Calculated properties

half-Heusler ScNiBi / DFT (r2SCAN) / V/N: 20 Å3/atom
K2Cu2Br7 [C2/m] / r²SCAN+rVV10 / V/N: 28 Å3/atom
Na2CaRuO4 [Imma] / DFT (r2SCAN) / V/N: 12 Å3/atom
BaLaMnO4 [I4mm] / r²SCAN+U / V/N: 14 Å3/atom
monoclinic YMg3Ni [#11] / DFT (r2SCAN) / V/N: 21 Å3/atom
orthorhombic Y2PtZn3 [#25] / DFT (r2SCAN) / V/N: 20 Å3/atom
orthorhombic InSnF3 [#63] / r²SCAN+rVV10 / V/N: 18 Å3/atom
orthorhombic La3Sb2S [#70] / r²SCAN+rVV10 / V/N: 32 Å3/atom
rhombohedral Li2SrAu2Sb2 [#166] / DFT (r2SCAN) / V/N: 23 Å3/atom
orthorhombic CaGa [#62] / DFT (r2SCAN) / V/N: 26 Å3/atom
tetragonal Sr2CaMg2 [#127] / DFT (r2SCAN) / V/N: 40 Å3/atom
monoclinic Ra2CaNpO6 [#12] / r²SCAN+U / V/N: 17 Å3/atom
La4YTe5 [I4/m] / r²SCAN+rVV10 / V/N: 33 Å3/atom
tetragonal Heusler Rh2FeSn / DFT (r2SCAN) / V/N: 15 Å3/atom
tetragonal RaCoCm2S5 [#140] / DFT (r2SCAN) / V/N: 23 Å3/atom
orthorhombic Y3WB7 [#63] / DFT (r2SCAN) / V/N: 12 Å3/atom [experiment: volume 11.91 Å³/atom (diffraction)]
orthorhombic Y3Ni2Cu9 [#71] / DFT (r2SCAN) / V/N: 15 Å3/atom
tetragonal Cs3Pd2Br7 [#139] / r²SCAN+rVV10 / V/N: 32 Å3/atom
monoclinic Y6ScIn3 [#11] / DFT (r2SCAN) / V/N: 29 Å3/atom
tetragonal Ba3Nb2S7 [#139] / r²SCAN+rVV10 / V/N: 25 Å3/atom
orthorhombic BaMgPt [#62] / DFT (r2SCAN) / V/N: 27 Å3/atom
triclinic Mn2IrS6 [#2] / r²SCAN+rVV10 / V/N: 19 Å3/atom
RbSrVSe4 [P21/m] / r²SCAN+rVV10 / V/N: 30 Å3/atom
tetragonal Lu5Co4Ge10 [#127] / DFT (r2SCAN) / V/N: 17 Å3/atom
monoclinic SrAuCrTe3 [#11] / r²SCAN+rVV10 / V/N: 27 Å3/atom
rhombohedral Tl2AgScCl6 [#148] / r²SCAN+rVV10 / V/N: 26 Å3/atom
monoclinic FeWCl5 [#15] / r²SCAN+U+rVV10 / V/N: 23 Å3/atom [experiment: volume 22.21 Å³/atom (298 K, diffraction)]
monoclinic Nd4NI3Cl2 [#12] / r²SCAN+rVV10 / V/N: 30 Å3/atom
trigonal IrCu2Zn6 [#164] / DFT (r2SCAN) / V/N: 13 Å3/atom
tetragonal La5Mg3 [#123] / DFT (r2SCAN) / V/N: 33 Å3/atom
orthorhombic Ca3In2Sb4 [#58] / r²SCAN+rVV10 / V/N: 31 Å3/atom
tetragonal Sr2Ca2Sb2S [#139] / r²SCAN+rVV10 / V/N: 33 Å3/atom